Calculated properties

Q: What does r²SCAN+rVV10 give for the (10-2) facet of Pb2P2Se6 (lead hexaselenohypodiphosphate) (space group No. 14)?
A: The specific surface energy is 0.28 J m⁻².

Q: What does HSE06 without spin-orbit coupling, over all directions give for Sr2Nb2O7 (space group Cmc21) (carriers: electrons)?
A: The CBM effective mass is 1.21 m_0.

Q: What does DFT-r2SCAN give for Mg3Sn (space group P63/mmc)?
A: The modulus of elasticity in shear is 15 GPa and the elastic modulus is 40 GPa.

Q: What does DFT-r2SCAN give for Ba2 O5 W1 (space group No. 62)?
A: The lattice thermal conductivity κ_a at 300 K from r2SCAN BTE calculations is 1.16 W m-1 K-1, the lattice thermal cond. κ_latt ∥ b (T = 300 K, r2SCAN, Boltzmann eq.) is 2.27 W m-1 K-1, the r2SCAN BTE lattice thermal conductivity along c at 300 K is 1.05 W m-1 K-1, the phonon mean-free-path at a normalised accumulated thermal conductivity of 0.5 at 300 K (Peierls–Boltzmann equation, r²SCAN) is 4.9 nm, the κ_L (avg., isotopically pure, 300 K, r2SCAN-BTE) is 1.50 W m-1 K-1 and the four-phonon (4ph) share of scattering among the phonons responsible for heat transport at 300 K from the Peierls–Boltzmann equation in r2SCAN is 10.0 %.

Q: What does DFT-r2SCAN give for the (010) surface of NbO2F (space group Cc)?
A: The specific surface energy is 0.42 J m⁻².

Q: What does r²SCANh, of the electrons alone, at long wavelengths give for monoclinic lanthanum tantalate (space group No. 14)?
A: The optical anisotropy Δn is 0.045 and the refractive index (RI) is 2.114.

Task: estimate the r²SCAN+U result for F6 Ni1 V1 (space group No. 148).
Answer: maximum atomic magnetic moment μ_max 1.75 Bohr magnetons, μ_0M 0.00 T and ferromagnetic stabilization energy relative to the lowest competing magnetic order -8 meV per magnetic atom

Task: estimate the DFT-r2SCAN result for MgGeP2 (magnesium germanium phosphide) (space group No. 122).
Answer: theoretical density 2.99 g/cm3, energy relative to the most stable decomposition products 5 meV/atom and atomisation energy per atom 3.50 eV per atom
When MgGeP2 (sphalerite, F-43m) is measured, the density is 2.92 g/cm³ (298 K, X-ray).

Q: What does r²SCAN+rVV10 give for double perovskite calcium magnesium tungstate(11-3)?
A: The specific surface energy is 1.51 J m⁻².

Task: estimate the AMSET without the carriers' screening of phonons (r²SCAN's bands fitted to HSE06's, with spin-orbit coupling) result for α-germanium selenide (space group No. 62) (temperature: 300, bands: hse06, carriers: holes, doping: 19).
Answer: S (AMSET, p = 10¹⁹ cm⁻³, T = 300 K) 303 μV/K, maximum p-type power factor at 300 K from AMSET 8.2 μW/(cm K²), doping-optimised p-type AMSET power factor along the most favourable axis at 300 K 9.5 μW/(cm K²), p-type power factor anisotropy at 300 K (AMSET, best-axis peak over worst-axis value at the same doping) 1.4 and maximum p-type thermoelectric figure of merit at 300 K (assumed κ_L) 0.18

Q: What does DFT-PBEsol give for C1 In1 Nb1 V1(10-11) (space group No. 164)?
A: The specific surface energy is 2.11 J m⁻².

Q: What does DFT-r2SCAN give for La3Zn4Ge4 (space group Immm)?
A: The r2SCAN resistivity of a square wire of width 8 nm at 300 K, including any spin-orbit correction is 92.4 μΩ-cm, the Drude relaxation time at 300 K (r2SCAN, with any spin-orbit correction) is 7.3 fs, the phonon-limited resistivity at 77 K from the Ziman formula (r2SCAN, including any spin-orbit correction) is 15.55 μΩ-cm, the ω_p (r2SCAN + SOC correction, if any) is 2.99 eV, the temperature coefficient of the phonon-limited resistivity at 300 K (r2SCAN, with any spin-orbit correction) is 0.345 % per K and the electrical resistivity anisotropy ratio (max/min) is 1.36.

Task: estimate the Boltzmann equation in the hybrid HSE06 result for Cu1 Ho5 S4 (space group No. 87) (temperature: 300).
Answer: mode-averaged relative phonon linewidth ⟨Γ/ω⟩ (HSE06 + BTE, 300 K) 0.42 % and relative coherence contribution to the lattice thermal conductivity at 300 K (BTE, HSE06) 0.36 %

Q: What does DFT-r2SCAN give for Cd1 Cu2 In2 Se5 (space group No. 20)?
A: The clamped-ion permittivity ε_∞ computed with the r2SCAN functional is 11.99.

Q: What does Boltzmann equation in PET-MAD, on a structure that the potential relaxed and DFT didn't give for ZnWO4 (space group P2/c) (temperature: 300)?
A: The relative coherence contribution to the lattice thermal conductivity at 300 K (BTE, machine-learned potential) is 11.53 %, the fraction of the scattering of heat-carrying phonons arising from four-phonon (4ph) processes at 300 K in a Boltzmann transport calculation with a machine learning interatomic potential (MLIP) is 8.0 %, the cutoff MFP giving half of the total lattice thermal conductivity at 300 K by the BTE with a machine-learned force field is 8.3 nm, the κ_L along a at 300 K (MLIP, BTE) is 3.11 W m-1 K-1, the κ_ph,b (300 K, MLIP + BTE) is 2.01 W m-1 K-1 and the lattice thermal conductivity along [001] at 300 K obtained by solving the BTE with MLIP force constants is 5.13 W m-1 K-1.
In the lab, it shows a thermal conductivity of 3.17 W/(m K) (along b, 300 K, steady-state longitudinal heat flow) and a thermal conductivity of 4.54 W/(m K) (along c, 300 K, steady-state longitudinal heat flow).

Task: estimate the r²SCAN+rVV10 result for Au1 P1 Si1 (space group No. 160).
Answer: bulk modulus 91 GPa

Task: estimate the Eliashberg theory (on r²SCAN's linear response, with PBEsol's spin-orbit correction) result for Hf4 N4 Zr1 (space group No. 87).
Answer: r2SCAN superconducting coherence length in the clean limit, including any spin-orbit correction 54 nm, electron–phonon coupling constant times mean square phonon energy (r2SCAN, including any spin–orbit correction) 955 meV² and Allen–Dynes logarithmic average frequency 22.8 meV

Q: What does DFT-r2SCAN give for G-phase Ta6Co16Ge7?
A: The average volume per atom is 12.5 A^3/atom.

Q: What does DFT-r2SCAN give for tsumoite (bismuth monotelluride) (remark: only rough, in a semimetal)?
A: The second-highest principal plasma energy divided by the highest is 1.

Q: What does DFT-r2SCAN give for Ge3 Mg2 O8 (space group No. 12)?
A: The lattice thermal conductivity κ_a at 300 K from r2SCAN BTE calculations is 14.43 W m-1 K-1, the lattice thermal cond. κ_latt ∥ b (T = 300 K, r2SCAN, Boltzmann eq.) is 18.55 W m-1 K-1, the r2SCAN BTE lattice thermal conductivity along c at 300 K is 24.52 W m-1 K-1, the phonon mean-free-path at a normalised accumulated thermal conductivity of 0.5 at 300 K (Peierls–Boltzmann equation, r²SCAN) is 83.4 nm, the κ_L (avg., isotopically pure, 300 K, r2SCAN-BTE) is 19.56 W m-1 K-1 and the four-phonon (4ph) share of scattering among the phonons responsible for heat transport at 300 K from the Peierls–Boltzmann equation in r2SCAN is 2.6 %.

Q: What does Boltzmann transport at a constant relaxation time (r²SCAN's bands fitted to HSE06's, with spin-orbit coupling) give for SrBi2Te4 (space group R-3m) (temperature: 600, bands: hse06)?
A: The undoped Seebeck coefficient at 600 K is -190 μV/K.

Q: What does DFT-HSE06 give for Cu1 P1 S1 (space group No. 62)?
A: The net magnetization is 0.00 μB per atom.

Q: What does r²SCAN+U give for NiP2O6 (nickel metaphosphate) (space group No. 15)?
A: The average volume per atom is 11.6 A^3/atom.

Q: What does r²SCAN+rVV10 give for Nb1 Ti2 Zn1 (space group No. 225)?
A: The modulus of elasticity in shear is 41 GPa and the elastic modulus is 111 GPa.